First-principles data

Calculations on Ca2AsI (space group #166) with PBEsol (remark: without LO-TO splitting) yield a maximum zone-center phonon frequency (no LO-TO splitting) of 231 cm-1.

With r2SCAN+D3(BJ), we obtain for La2MgGeO6 (space group #148) (ε_[11-20] = +3%, uniaxial) (remark: without LO-TO splitting) a maximum zone-center phonon frequency (no LO-TO splitting) of 719 cm-1.

Calculations on TiMg6O8 (space group #225) (uniaxially strained by +1.5% along [001], zero transverse strain) with r²SCAN (remark: without LO-TO splitting) yield a maximum zone-center phonon frequency (no LO-TO splitting) of 666 cm-1.

Calculations on ordered In0.25Al0.75P0.5Sb0.25As0.25 (space group #38) (external pressure of 6 GPa) with PET-MAD-S 1.6 (machine-learned potential) (remark: without LO-TO splitting) yield a maximum zone-center phonon frequency (no LO-TO splitting) of 438 cm-1.

With PBEsol, we obtain for LiAlS2 (space group P-4m2) (remark: without LO-TO splitting) a maximum zone-center phonon frequency (no LO-TO splitting) of 488 cm-1.

Calculations on PdSrH6 (space group #166) with r²SCAN (remark: without LO-TO splitting) yield a maximum zone-center phonon frequency (no LO-TO splitting) of 2036 cm-1.

With PBEsol, we obtain for ordered CSi1.5Ge2.5 (space group #160) (remark: without LO-TO splitting) a maximum zone-center phonon frequency (no LO-TO splitting) of 636 cm-1.

With PET-MAD-S 1.6 (machine-learned potential), we obtain for SnZnPtRh (space group #47) (remark: without LO-TO splitting) a maximum zone-center phonon frequency (no LO-TO splitting) of 202 cm-1.

With PET-OMAD-S (machine-learned potential), we obtain for BNbO4 (space group I41/amd) (remark: without LO-TO splitting) a maximum zone-center phonon frequency (no LO-TO splitting) of 958 cm-1.

With HSE06, we obtain for TiNbCr4 (space group F-43m) (remark: without LO-TO splitting) a maximum zone-center phonon frequency (no LO-TO splitting) of 422 cm-1.

Calculations on Ni2SrAs2 (space group #139) ((100) in-plane biaxial strain of +3%) with HSE12s (remark: without LO-TO splitting) yield a maximum zone-center phonon frequency (no LO-TO splitting) of 235 cm-1.

With PBEsol, we obtain for Rb2TeO2F4 (space group #87) (remark: without LO-TO splitting) a maximum zone-center phonon frequency (no LO-TO splitting) of 804 cm-1.

With PBEsol, we obtain for IrRh3 (space group #221) (remark: without LO-TO splitting) a maximum zone-center phonon frequency (no LO-TO splitting) of 232 cm-1.

With PET-OMat-S (machine-learned potential), we obtain for ilmenite TiNiO3 (ε_[1-100] = +1.5%, uniaxial) (remark: not the ground state; without LO-TO splitting) a maximum zone-center phonon frequency (no LO-TO splitting) of 678 cm-1. Experimentally, unstrained TiNiO3 (R-3) has a highest zone-centre phonon of 705 cm⁻¹ (powder, Raman spectroscopy).

Calculations on GaIn2P3 (space group #119) (external pressure of 4 GPa) with PBEsol (remark: without LO-TO splitting) yield a maximum zone-center phonon frequency (no LO-TO splitting) of 362 cm-1.

Calculations on InSc2N3 (space group #164) with r²SCAN (remark: without LO-TO splitting) yield a maximum zone-center phonon frequency (no LO-TO splitting) of 632 cm-1.